First-principles data

revPBE predicts that a sulfur substitutional on arsenic (S_As) in InGaNAs [P3m1] (25% S) has a density of states within about 0.4 eV of the Fermi level of 0.234 states/eV per atom.

BLYP gives a (11-20) film of CdS (about 8 Å thick) an electron affinity of 3.87 eV.

BLYP predicts that simple cubic Ge [Pm3̄m] has a density of states within about 0.4 eV of the Fermi level of 0.455 states/eV per atom.

HSE06@PBE predicts that Si₂GeN₄ [P1] has a calculated widest gap near the Fermi level of 5.301 eV and a calculated gap between filled and empty levels of 5.301 eV.

PBEsol+D3(BJ) gives the (100) surface of Hg2MgSeTe2 [I-4m2] (4.6 Å film) an electron affinity of 4.25 eV.

DFT (PBEsol) gives an iron substitutional on copper (Fe_Cu) in AlCu [P4/mmm] (under +1.5% of biaxial strain in the (001) plane, 1 in 16) a density of states within about 0.4 eV of the Fermi level of 0.274 states/eV per atom.

DFT-LDA predicts that NbSSe [R3m] has a density of states within about 0.2 eV of the Fermi level of 0.887 states/eV per atom and a mean Fermi velocity of 2.331 10⁵ m/s.

DFT-LDA predicts that GeGaSbTe4 [R3m] has a density of states within about 0.2 eV of the Fermi level of 0.402 states/eV per atom.

PET-OMat-S (machine-learned potential) predicts that the (100) surface of CaCoNiP2 [I-4m2] (5.7 Å film) has a surface energy of 1.14 J/m².

DFT (PBE) predicts that ordered AlP₀.₆As₀.₄ [R3m] has an energy of formation of -0.56 eV per atom.

PBE+D3(BJ) gives an ultrathin sheet of 3R-MoSSe (4 layers) a cleavage energy of 0.64 J/m².

DFT (PBE) predicts that a nitrogen substitutional on carbon (N_C) (next to 1 Si) in Pt₂Si₃C₃Sn₂ [P3m1] (1 in 12) (remark: doubtful: it includes the strain energy of another functional's geometry) has a substitution energy of -2.47 eV.

SevenNet-l3i5 (machine-learned potential) gives the (11-20) surface of NiCu [P-6m2] (4.9 Å film) a surface energy of 1.93 J/m².

DFT-LDA predicts that NbOBrI [C2] (remark: doubtful: it includes the strain energy of another functional's geometry) has an energy of formation of -1.80 eV per atom.

r2SCAN meta-GGA predicts that Ni substituting for Ir in RuIrSi2 [P4/mmm] (1 in 8) has a substitution energy of -0.35 eV.

DFT (PBEsol) predicts that ordered Sc₀.₈In₀.₂N [I4/mmm] has a volume of 11.5 Å³ per atom.

DFT (PBE) gives MgCdZn3O5 [R3m] a lattice constant a of 3.324 Å and a lattice constant c of 41.33 Å.

r2SCAN meta-GGA predicts that rock-salt PbSe [Fm-3m] has a calculated widest gap near the Fermi level of 0.730 eV and a calculated gap between filled and empty levels of 0.730 eV. Experiment gives it a band gap of 0.26 eV (295 K, optical absorption edge).

r2SCAN+D3(BJ)-ATM predicts that MoReS₄ [Pm] has a volume of 18.0 Å³ per atom.

DFT (PBEsol) predicts that an arsenic substitutional on sulfur (As_S) in MnS [R3̄m] (1 in 14) has a substitution energy of 1.88 eV.

DFT (PBE) gives the (11-20) surface of CdZnSe2 [P3m1] (6.3 Å film) an electron affinity of 3.99 eV.

r2SCAN meta-GGA gives a strontium substitutional on calcium (Sr_Ca) in CaB₆ [Pm3̄m] (1 in 4) a lattice constant a of 4.152 Å, a mean distance from the doped site to its 24 nearest neighbours of 3.055 Å and a change in volume per atom of 0.980 %.

LDA+SOC gives a (100) thin film of TiSi (about 11 Å thick) (remark: doubtful) a density of states within about 0.2 eV of the Fermi level of 0.652 states/eV per atom.

HSE06 hybrid DFT predicts that an ordered Sn₀.₅Ge₀.₅O₂(110) slab [I4₁md] (4.7 Å film) has an ionization potential of 9.41 eV.